Simulation summary

## Cd4Se3Te (space group P3m1)
DSH results
calculated maximum bandgap in the neighbourhood of the Fermi energy: 1.242 eV
calculated energy gap between occupied and unoccupied states: 1.242 eV

## ZrPdSi (space group Pnma), Nb substituting for Zr, 1 in 8
WC results
calculated energy gap between occupied and unoccupied states: 0.000 eV

## CdTe (cadmium(II) telluride) (space group Pmmn), (100) surface, 11.5 Å slab
N12 results
remark: doubtful: it includes the strain energy of another functional's geometry
surface energy per unit area: 0.15 J/m^2

## AlZnIr2 (space group Fm-3m)
r²SCAN results
cell volume per atom: 13.4 Å^3/atom

## InZr2N, (11-20)-oriented slab, thickness t ≈ 10 Å (ordered-cell indices)
GGA-PBEsol results
electronic density of states near the Fermi level (within about 0.2 eV): 0.439 states/eV per atom

## Ni9Ge2As (space group P4/mmm), bismuth at the germanium position, sublattice concentration 1/8
DFT-LDA results
remark: doubtful: the average over energy may be far from the value at the Fermi level itself, and can even change the other way
electronic density of states near the Fermi level (within about 0.4 eV): 0.690 states/eV per atom

## PbCO2Cl(110) surface (space group C2/m), 16.6 Å slab
HSE results
surface energy per unit area: 0.13 J/m^2

## Ag3Au (space group C2/m), neutral gold vacancy, calculated in a cell of 36 atoms
r²SCAN results
electronic density of states near the Fermi level (within about 0.4 eV): 0.258 states/eV per atom

## Ta3Sr2Ba2NaO12 (space group Fmmm)
TM results
calculated energy band gap: 3.15 eV

## Zr2Ti3C2N3(100) surface (space group C2/m), 4.5 Å slab
GGA-PBEsol results
surface energy per unit area: 4.06 J/m^2

## In7As3Sb4 (space group R3m), Sn substituting for Sb (site 4 of 4), 8.33% Sn
HSE results
remark: doubtful
net μ_spin per cell: 0.496 μB
maximum atom-resolved spin moment: 0.042 μB

## Mg2TaN3 (space group C2/m)
HISS+SOC results
calculated lowest direct bandgap: 3.097 eV
orientationally averaged effective hole mass (harmonic average): 0.519 mₑ

## La2ZnTiO6 (space group P21/c), (010) surface, 5.6 Å film
r2SCAN+rVV10 results
electron affinity: 1.88 eV

## YAgSeTe (space group C2/m)
r²SCAN results
cell volume per atom: 27.3 Å^3/atom

## Y4Ba3O9 (space group R3), lead at the yttrium position (site 2 of 4), sublattice concentration 1/8
WC results
remark: doubtful: the moment doesn't fit the electron count, so bands are partly filled on this k-mesh
calculated maximum bandgap in the neighbourhood of the Fermi energy: 2.202 eV
calculated energy gap between occupied and unoccupied states: 0.000 eV
measured: undoped Y4Ba3O9 (R3): band gap 5.59 eV (powder, diffuse reflectance)

## tetragonal rutile tin(IV) oxide
BLYP results
calculated maximum bandgap in the neighbourhood of the Fermi energy: 0.917 eV
calculated energy gap between occupied and unoccupied states: 0.917 eV
measured: band gap 3.8 eV (rutile, powder, UV-vis-NIR diffuse reflectance)

## Ag2Au3 (space group P4/m)
GGA-PBEsol results
electronic density of states near the Fermi level (within about 0.2 eV): 0.254 states/eV per atom

## TaMoS2Se2 (space group P3m1), Sb substituting for Se (site 1 of 4), 1 in 12
HSE06+D3(BJ) results
remark: doubtful: it includes the strain energy of another functional's geometry
substitution energy E_sub: 2.19 eV

## Pb2O3 (space group P21/c), (001) surface, 10.8 Å film
DFT-LDA results
remark: doubtful: it includes the strain energy of another functional's geometry
surface energy per unit area: 0.83 J/m^2

## AgCoRu6 (space group P4/mmm)
HSE12s results
electronic density of states near the Fermi level (within about 0.4 eV): 0.839 states/eV per atom

## Zr6CoSn2 (space group P-62m), neutral Zr-on-Sn antisite, 27-atom cell
r²SCAN results
average nearest-neighbor outward relaxation at the defect site: 0.037 Å
maximum host-atom displacement: 0.120 Å

## BaCF(010) surface (space group C2/m), 8.7 Å slab
HISS results
electron affinity: 0.74 eV

## V2Sc(110) surface (space group I4/mmm), 11.2 Å slab
DFT-LDA results
electronic density of states near the Fermi level (within about 0.2 eV): 1.312 states/eV per atom

## Au4Mg4Ba3 (space group Immm)
r²SCAN results
electronic density of states near the Fermi level (within about 0.4 eV): 0.530 states/eV per atom

## AgP3O8(110) surface (space group C2/m), 8.2 Å slab
HSE results
average distance from each atom to its closest neighbor: 1.565 Å
distance between the top and bottom atomic planes of the slab: 6.343 Å
shortest interatomic distance: 1.449 Å

## AlAu8(100) surface (space group C2/m), 8.8 Å slab
r²SCAN results
remark: doubtful
electronic density of states near the Fermi level (within about 0.2 eV): 0.306 states/eV per atom

## Hf3NiGe2 (space group Pnma), (100) surface, 10.6 Å film
r²SCAN results
average distance from each atom to its closest neighbor: 2.513 Å
distance between the top and bottom atomic planes of the slab: 10.47 Å
shortest interatomic distance: 2.364 Å

## TiW3 (space group Immm)
r²SCAN results
cell volume per atom: 15.8 Å^3/atom

## perovskite calcium ferrate(IV) (space group Pnma)
r²SCAN results
cell length a: 5.323 Å
b: 7.480 Å
cell length c: 5.288 Å
density: 4.540 g/cm3
average distance from each atom to its closest neighbor: 1.995 Å
shortest interatomic distance: 1.901 Å
measured: a = 5.35, b = 7.54, c = 5.33 Å (300 K, powder diffraction, on the paper's own axes)

## Al5Ni2Zr (space group C2/m), hafnium at the zirconium position, sublattice concentration 1/4
PET-OMat-S (machine-learned potential) results
substitution energy E_sub: 0.38 eV

## Ta2Si (ditantalum silicide) (space group Pnma), (100) surface, 13.4 Å slab
MS-PBEl results
electronic density of states near the Fermi level (within about 0.2 eV): 0.562 states/eV per atom

## BiSn2Ga2 (space group I4/mmm)
DFT-LDA results
electronic density of states near the Fermi level (within about 0.4 eV): 0.538 states/eV per atom